Ti4CoCu (P4/mmm) was studied in r2SCAN, where its log-log slope of magnetic moment versus volume equals 2.21 and its incompressibility K equals 137 GPa.

inverse spinel NiAl2O4 (Imma) was studied in r2SCAN+U, where its log-log slope of magnetic moment versus volume equals 0.01 and its incompressibility K equals 226 GPa.

Within r2SCAN, Mn3Ni3Sn2 (R3m) is found to have a log-log slope of magnetic moment versus volume of 0.56 and an incompressibility K of 127 GPa.

Within r2SCAN+U, Sr5BiNi2O10 (I4/mmm) is found to have a log-log slope of magnetic moment versus volume of 3.42 and an incompressibility K of 103 GPa.

HfZrTiRh (Imm2) was studied in r2SCAN, where its log-log slope of magnetic moment versus volume equals 3.07 and its incompressibility K equals 132 GPa.

MnZr5N6 (C2/m) was studied in r2SCAN, where its log-log slope of magnetic moment versus volume equals 0.24 and its incompressibility K equals 245 GPa.

Within r2SCAN+U, VO2 (P21/c) is found to have a log-log slope of magnetic moment versus volume of 0.46 and an incompressibility K of 196 GPa. Experimentally, VO2 (monoclinic M1, P21/c) has a bulk modulus of 194 GPa (single crystal, 300 K, single-crystal XRD equation of state).

Fe13Si2 (C2/m) was studied in r2SCAN, where its log-log slope of magnetic moment versus volume equals 0.75 and its incompressibility K equals 174 GPa.

Within r2SCAN, TiCuSi (P-62m) is found to have a log-log slope of magnetic moment versus volume of 2.33 and an incompressibility K of 151 GPa.

Within r2SCAN, GdPd2Al3 (P6/mmm) is found to have a log-log slope of magnetic moment versus volume of 0.04 and an incompressibility K of 120 GPa.

Within r2SCAN, CaVNiP2 (I-4m2) is found to have a log-log slope of magnetic moment versus volume of 0.64 and an incompressibility K of 61.6 GPa.

Within r2SCAN, GdCrOSe2 (C2/m) is found to have a log-log slope of magnetic moment versus volume of 0.15 and an incompressibility K of 100 GPa.

Within r2SCAN, YMn2Si2 (I4/mmm) is found to have a log-log slope of magnetic moment versus volume of 0.99 and an incompressibility K of 128 GPa.

Ti8Sn2Bi (C2/m) was studied in r2SCAN, where its log-log slope of magnetic moment versus volume equals 1.88 and its incompressibility K equals 102 GPa.

La4FeRu3As4O4 (P-42m) was studied in r2SCAN, where its log-log slope of magnetic moment versus volume equals 1.20 and its incompressibility K equals 96.4 GPa.

YTa2Fe2 (I4/mmm) was studied in r2SCAN, where its log-log slope of magnetic moment versus volume equals 6.95 and its incompressibility K equals 120 GPa.

Ta2VC3 (C2/m) was studied in r2SCAN, where its log-log slope of magnetic moment versus volume equals 5.39 and its incompressibility K equals 294 GPa.

Within r2SCAN, AgPdPt2O6 (Cmmm) is found to have a log-log slope of magnetic moment versus volume of -0.53 and an incompressibility K of 206 GPa.

Within r2SCAN, GdAuSn (P63mc) is found to have a log-log slope of magnetic moment versus volume of -0.01 and an incompressibility K of 81.7 GPa.

B2 TaRu (Pm-3m) was studied in r2SCAN, where its log-log slope of magnetic moment versus volume equals 3.09 and its incompressibility K equals 258 GPa.

Within r2SCAN, Co4Ni (Immm) is found to have a log-log slope of magnetic moment versus volume of 0.52 and an incompressibility K of 209 GPa.

La14MgSn (P4/mmm) was studied in r2SCAN, where its log-log slope of magnetic moment versus volume equals 2.71 and its incompressibility K equals 27.3 GPa.

Gd2BiO2 (I4/mmm) was studied in r2SCAN, where its log-log slope of magnetic moment versus volume equals 0.01 and its incompressibility K equals 71.2 GPa.

Within r2SCAN, HfCo4Cu (F-43m) is found to have a log-log slope of magnetic moment versus volume of 1.12 and an incompressibility K of 177 GPa.

Within r2SCAN, Ta6VW (I4/mmm) is found to have a log-log slope of magnetic moment versus volume of 3.36 and an incompressibility K of 202 GPa.

VIr2Zn (P4/mmm) was studied in r2SCAN, where its log-log slope of magnetic moment versus volume equals 1.91 and its incompressibility K equals 244 GPa.

Within r2SCAN, Ti6AuGa5 (Immm) is found to have a log-log slope of magnetic moment versus volume of 3.23 and an incompressibility K of 125 GPa.

TiSn2V2S6 (C2/m) was studied in r2SCAN, where its log-log slope of magnetic moment versus volume equals 0.48 and its incompressibility K equals 55.3 GPa.

Within r2SCAN, EuNi2As2 (I4/mmm) is found to have a log-log slope of magnetic moment versus volume of 0.04 and an incompressibility K of 86.1 GPa.

Within r2SCAN+rVV10, CuTi2Te4 (Fd-3m) is found to have a log-log slope of magnetic moment versus volume of 1.72 and an incompressibility K of 65.4 GPa.

Ca5Sn3F (I4/mcm) was studied in r2SCAN, where its log-log slope of magnetic moment versus volume equals 1.49 and its incompressibility K equals 41.6 GPa.

Ba8PtGa2 (C2/m) was studied in r2SCAN+rVV10, where its log-log slope of magnetic moment versus volume equals 0.28 and its incompressibility K equals 12.0 GPa.